r2SCAN+rVV10 predicts that the ZnMg₂S₃(010) surface (Cc) (atoms: as cut, against: GaAs) has an ionization energy (IE) calculated with a semilocal XC functional of 5.83 eV and an electron affinity at the semilocal level of 2.24 eV.

Experimentally, the (10-10) surface of GaN (P63mc) has an electron affinity of 4.06 eV ((10-10) face, scanning tunnelling spectroscopy in vacuum). Experimentally, GaN (P63mc) has an ionisation energy of 7.5 eV (p-type; sum of electron affinity and band gap). r2SCAN+rVV10 predicts that the wurtzite GaN(10-10) surface (P6₃mc) has an ionization energy (IE) calculated with a semilocal XC functional of 6.02 eV and an electron affinity at the semilocal level of 3.66 eV.

DFT-r2SCAN predicts that the rhombohedral Al₄C₃(11-20) surface has an ionization energy (IE) calculated with a semilocal XC functional of 4.73 eV and an electron affinity at the semilocal level of 3.02 eV.

r2SCAN+rVV10 predicts that the PbBaO₂(001) surface (C2/c) (atoms: as cut, against: Si) has an ionization energy (IE) calculated with a semilocal XC functional of 3.83 eV and an electron affinity at the semilocal level of 1.83 eV.

DFT-r2SCAN predicts that the SrGeO₃(110) surface (P2₁2₁2₁) has an ionization energy (IE) calculated with a semilocal XC functional of 7.03 eV and an electron affinity at the semilocal level of 2.73 eV.

r2SCAN+rVV10 predicts that the ordered Mg₀.₂Hg₀.₈Te(100) surface (I-4) has an ionization energy (IE) calculated with a semilocal XC functional of 5.03 eV and an electron affinity at the semilocal level of 4.79 eV.

r2SCAN+U+rVV10 gives the NiSb₂O₆(110) surface (P4₂/mnm) an ionization energy (IE) calculated with a semilocal XC functional of 8.39 eV and an electron affinity at the semilocal level of 6.42 eV.

r2SCAN+rVV10 predicts that the Pb₄(CO₃)Br₆·H₂O(012) surface (P2₁/m) has an ionization energy (IE) calculated with a semilocal XC functional of 6.31 eV and an electron affinity at the semilocal level of 2.94 eV.

r2SCAN+rVV10 gives the AlInBeTe₄(100) surface (I-4) (against: ZnTe) an ionization energy (IE) calculated with a semilocal XC functional of 5.98 eV and an electron affinity at the semilocal level of 4.63 eV.

r2SCAN+rVV10 gives the InCd₂AgS₄(110) surface (Pmn2₁) an ionization energy (IE) calculated with a semilocal XC functional of 6.03 eV and an electron affinity at the semilocal level of 4.75 eV.

DFT-r2SCAN gives the Na₂SnSe₂O₈(0001) surface (R-3m) (atoms: as cut) an ionization energy (IE) calculated with a semilocal XC functional of 3.99 eV and an electron affinity at the semilocal level of 0.89 eV.

r2SCAN+rVV10 predicts that the Sc₃BiS₆(001) surface (C2/c) has an ionization energy (IE) calculated with a semilocal XC functional of 5.66 eV and an electron affinity at the semilocal level of 3.75 eV.

DFT-r2SCAN gives the Y₂CS(10-10) surface (P6₃/mmc) an ionization energy (IE) calculated with a semilocal XC functional of 4.14 eV and an electron affinity at the semilocal level of 3.80 eV.

r2SCAN+rVV10 predicts that the In₂ZnGeN₄(010) surface (Pc) has an ionization energy (IE) calculated with a semilocal XC functional of 5.45 eV and an electron affinity at the semilocal level of 4.52 eV.

r2SCAN+U+rVV10 predicts that the (100) surface of BiCrO3 (Pnma) (atoms: as cut, against: GaAs) has an ionization energy (IE) calculated with a semilocal XC functional of 6.51 eV, an electron affinity at the semilocal level of 4.08 eV, a ΔEc relative to GaAs without a hybrid functional of 0.01 eV, a VBO for holes coming from GaAs (non-hybrid DFT) of 1.38 eV and a lowest charge injection barrier from GaAs with no hybrid-functional correction of 0.01 eV.

r2SCAN+rVV10 gives the NbAlCa₂O₆(100) surface (Fm-3m) an ionization energy (IE) calculated with a semilocal XC functional of 5.50 eV and an electron affinity at the semilocal level of 2.01 eV.